Calculated properties

Task: estimate the r2SCAN meta-GGA result for orthorhombic Ba5Au2Ge2 [Cmce, No. 64].
Answer: computed Eg (with SOC) 0.00 eV

Q: What does r2SCAN meta-GGA give for orthorhombic CaLaPdAu [Amm2, No. 38]?
A: The computed Eg (with SOC) is 0.00 eV.

Task: estimate the r2SCAN meta-GGA result for orthorhombic Ti5Nb5Sb6 [Amm2, No. 38].
Answer: computed Eg (with SOC) 0.00 eV

Q: What does r2SCAN+rVV10 give for Y4GePTe2 [P2/m]?
A: The computed Eg (with SOC) is 0.00 eV.

Task: estimate the HSE06 hybrid DFT result for rhombohedral Ba8AsP3Br4 [R-3m, No. 166].
Answer: computed Eg (with SOC) 1.77 eV

Task: estimate the r2SCAN meta-GGA result for Hf2Pt9Sn [P4/mmm].
Answer: computed Eg (with SOC) 0.00 eV

Task: estimate the r2SCAN meta-GGA result for trigonal Ba3Pb2PaO9 [P-3m1, No. 164].
Answer: computed Eg (with SOC) 0.00 eV

Task: estimate the HSE06 hybrid DFT result for monoclinic WSe2 [C2/m, No. 12].
Answer: computed Eg (with SOC) 0.12 eV
When WSe2 (2H, P63/mmc) is measured, the band gap is 1.2 eV.

Q: What does r2SCAN meta-GGA give for tetragonal IrPd8 [I4/mmm, No. 139]?
A: The computed Eg (with SOC) is 0.00 eV.

Task: estimate the r2SCAN meta-GGA result for rhombohedral LaPt5Sb [R-3, No. 148].
Answer: computed Eg (with SOC) 0.00 eV

Q: What does r2SCAN meta-GGA give for orthorhombic V5Fe6Sn [Immm, No. 71]?
A: The computed Eg (with SOC) is 0.00 eV.

Task: estimate the HSE06 hybrid DFT result for Ti2Te3Se [Pm].
Answer: computed Eg (with SOC) 0.00 eV